At the r2SCAN meta-GGA level, La₈Cu₃O₁₆ (P1) shows a volume of 13.6 Å³ per atom. According to r2SCAN meta-GGA, Mg₂SbO₂(AsO₄) (Cmcm) has a volume of 13.0 Å³ per atom. At the r2SCAN meta-GGA level, YbMoO₄Cl (P1̄) shows a volume of 16.9 Å³ per atom. According to r2SCAN meta-GGA, scandium oxyfluoride (P2₁/c) has a volume of 12.3 Å³ per atom. In the lab, it shows a volume of 11.46 Å³/atom (diffraction). According to r2SCAN+rVV10, Mo₃Te₄Se₂ (P3m1) has a volume of 24.6 Å³ per atom. According to r2SCAN+U, manganese hexafluorozirconate (R3̄) has a volume of 16.4 Å³ per atom. According to r2SCAN+rVV10, BaSrSiS₄ (P2₁/m) has a volume of 25.4 Å³ per atom. At the r2SCAN+rVV10 level, churchite-type YPO₄·2H₂O shows a volume of 9.5 Å³ per atom. According to r2SCAN meta-GGA, ZrCuSiP (P4/nmm) has a volume of 15.2 Å³ per atom. At the r2SCAN+U level, Mg₂NiO₃ (Immm) shows a volume of 9.2 Å³ per atom. At the r2SCAN meta-GGA level, Ba(AsF₆)F (P1̄) shows a volume of 14.0 Å³ per atom. According to r2SCAN meta-GGA, AlB2-type magnesium diboride has a volume of 9.6 Å³ per atom. In experiments on it, the volume is 9.68 Å³/atom (diffraction).